Computed values

r²SCAN predicts that Ga2ZnGe3Te2 in #5 has a modulus of rigidity (G) of 32 GPa and a Young's modulus of 80 GPa.

GGA-PBEsol gives Zr3ScN4 in #221 a modulus of rigidity (G) of 172 GPa and a Young's modulus of 423 GPa.

r²SCAN+rVV10 gives InScTe3 in #156 a modulus of rigidity (G) of 15 GPa and a Young's modulus of 38 GPa.

GGA-PBEsol gives AlGa2Ti4Ge5 in #119 a modulus of rigidity (G) of 84 GPa and a Young's modulus of 205 GPa.

r²SCAN+rVV10 predicts that Fe5Na3O9 in #15 has a modulus of rigidity (G) of 37 GPa and a Young's modulus of 97 GPa.

r²SCAN+rVV10 predicts that Na3NiF6 (sodium hexafluoronickelate(III)) in #14 has a modulus of rigidity (G) of 28 GPa and a Young's modulus of 71 GPa.

r²SCAN+rVV10 predicts that P4O7 (tetraphosphorus heptaoxide) in #14 has a modulus of rigidity (G) of 9 GPa and a Young's modulus of 23 GPa.

r²SCAN predicts that WTi4C5 in #12 has a modulus of rigidity (G) of 218 GPa and a Young's modulus of 523 GPa.

r²SCAN+rVV10 predicts that Sn3Pt2 in #194 has a modulus of rigidity (G) of 37 GPa and a Young's modulus of 101 GPa.

r²SCAN gives Hf4PdAg in P4/mmm a modulus of rigidity (G) of 51 GPa and a Young's modulus of 134 GPa.

r²SCAN predicts that CrNbO4 in Pbcn has a modulus of rigidity (G) of 111 GPa and a Young's modulus of 290 GPa. In experiments on CrNbO4 (alloy, P42/mnm), the shear modulus is 100 GPa and the Young's modulus is 253 GPa.

r²SCAN+U predicts that Na2Zn11Mo12O48 in P1 has a modulus of rigidity (G) of 24 GPa and a Young's modulus of 64 GPa.

r²SCAN gives Al7Cu24Ge in #44 a modulus of rigidity (G) of 55 GPa and a Young's modulus of 148 GPa.

r²SCAN gives Hf6C5O in #12 a modulus of rigidity (G) of 191 GPa and a Young's modulus of 455 GPa.

r²SCAN+rVV10 gives TcPb15K8Cs8Cl48 in #1 a modulus of rigidity (G) of 8 GPa and a Young's modulus of 22 GPa.

r²SCAN+rVV10 predicts that InSi2Bi in #122 has a modulus of rigidity (G) of 30 GPa and a Young's modulus of 76 GPa.

r²SCAN predicts that Ag2CdIn2S5 in I-42d has a modulus of rigidity (G) of 15 GPa and a Young's modulus of 42 GPa.

r²SCAN gives Pd8YCaB2 in #191 a modulus of rigidity (G) of 55 GPa and a Young's modulus of 147 GPa.

r²SCAN predicts that CoRh18Zn10B8 in P4/mbm has a modulus of rigidity (G) of 85 GPa and a Young's modulus of 226 GPa.

r²SCAN gives Gd7YNb8O32 in C2 a modulus of rigidity (G) of 60 GPa and a Young's modulus of 158 GPa.

r²SCAN predicts that Fe2YGe2 in #139 has a modulus of rigidity (G) of 58 GPa and a Young's modulus of 149 GPa.

r²SCAN predicts that Ga7Cu5Sr in #44 has a modulus of rigidity (G) of 54 GPa and a Young's modulus of 136 GPa.

r²SCAN gives In3Au3Sr in #59 a modulus of rigidity (G) of 23 GPa and a Young's modulus of 62 GPa.

r²SCAN+rVV10 gives KPrTe2 in R-3m a modulus of rigidity (G) of 19 GPa and a Young's modulus of 46 GPa.

r²SCAN+rVV10 gives Cu9Ni4Sc11 in #65 a modulus of rigidity (G) of 36 GPa and a Young's modulus of 98 GPa.

r²SCAN gives ferroelectric LiTaO3 in R3c a modulus of rigidity (G) of 93 GPa and a Young's modulus of 226 GPa. Measurements on it find a shear modulus of 92.02 GPa (trigonal, 298 K, Hill average of single-crystal elastic constants) and a Young's modulus of 200 GPa (approximate value).

r²SCAN gives IrSnO4 in #65 a modulus of rigidity (G) of 91 GPa and a Young's modulus of 241 GPa.

r²SCAN+rVV10 gives Bi3SbSe6 in #160 a modulus of rigidity (G) of 21 GPa and a Young's modulus of 52 GPa.

r²SCAN+U gives Al4Mn13Bi2Ge2O28 in #12 a modulus of rigidity (G) of 52 GPa and a Young's modulus of 139 GPa.

r²SCAN predicts that Pd3Sr4Ge in #38 has a modulus of rigidity (G) of 18 GPa and a Young's modulus of 46 GPa.

r²SCAN predicts that CsAuSe2 in P4/mbm has a modulus of rigidity (G) of 11 GPa and a Young's modulus of 29 GPa.

r²SCAN predicts that AlMg14LiO16 in #123 has a modulus of rigidity (G) of 133 GPa and a Young's modulus of 315 GPa.